Computed values

Sr4N2Se in Cmcm, No. 63 was studied in DFT (PBEsol), where its ΔHf equals -1.02 eV/atom. Te in Pm-3m was studied in r2SCAN meta-GGA, where its V/N equals 32.5 Å³/atom. When Te (P3121) is measured, the volume is 34.00 Å³/atom (diffraction). SnZrSe2Te2 in P2/m, No. 10 was studied in r2SCAN+rVV10, where its V/N equals 29.7 Å³/atom. Within DFT (PBEsol), CaK2I3Br in Cm, No. 8 is found to have a mean electronic dielectric constant ε∞ of 3.427 and a long-wavelength index of refraction (isotropic average) of 1.851. Within DFT (PBEsol), AuAg3 in I4/mmm (remark: without LO-TO splitting) is found to have a highest-frequency Γ mode without LO–TO splitting of 172 cm⁻¹. Fr3At2IBr3Cl3 in Cm, No. 8 was studied in r2SCAN meta-GGA, where its ΔHf equals -1.35 eV/atom. Within HSEsol, RbNaCdF6 in P312 is found to have a theoretical band gap of 0.00 eV. GaZnTaSi in I-4m2, No. 119 was studied in MACE-MPA-0 (machine-learned potential), where its Hill shear modulus equals 73.24 GPa, its VRH Young's modulus equals 186.7 GPa, its second-order elastic constant C11 equals 243.6 GPa, its second-order elastic constant C12 equals 167.6 GPa, its second-order elastic constant C13 equals 62.57 GPa and its second-order elastic constant C33 equals 204.7 GPa. Within r2SCAN meta-GGA, MoCrTa4Ti4 in P-1, No. 2 (-1.2% equibiaxial strain in (001)) (remark: without LO-TO splitting) is found to have a highest-frequency Γ mode without LO–TO splitting of 260 cm⁻¹. Sn2Ru in I4/mcm, No. 140 was studied in r2SCAN meta-GGA, where its ΔHf equals -0.10 eV/atom. ZrRu2Ge in P4/mmm was studied in r2SCAN meta-GGA, where its Hill shear modulus equals 91.71 GPa, its VRH Young's modulus equals 241.2 GPa, its second-order elastic constant C11 equals 311.5 GPa, its second-order elastic constant C12 equals 171.2 GPa, its second-order elastic constant C13 equals 166.7 GPa and its second-order elastic constant C33 equals 322.8 GPa. HfZnN2 in P3m1, No. 156 was studied in PET-OMat-S (machine-learned potential), where its V/N equals 12.3 Å³/atom. CoLaP in I41md, No. 109 (+0.8% equibiaxial strain in (001)) was studied in BEEF-vdW, where its DOS within ~0.2 eV of EF equals 1.031 states/eV per atom, its strain energy equals 1.312 meV per atom and its average in-plane stress (tensile positive) equals 1.349 GPa. Within SG4, tetragonal silicon(IV) sulfide in I-42d, No. 122 (-0.8% equibiaxial strain in (100)) is found to have a V/N of 21.3 Å³/atom. In the lab, unstrained SiS2 (I-42d) shows a volume of 21.34 Å³/atom (diffraction). Within vdW-DF, ZnCuBa2 in R3m, No. 160 is found to have a ΔHf of -0.18 eV/atom. Within DFT (PBEsol), LuGa4N5 in I4/m is found to have a bulk modulus of 206 GPa.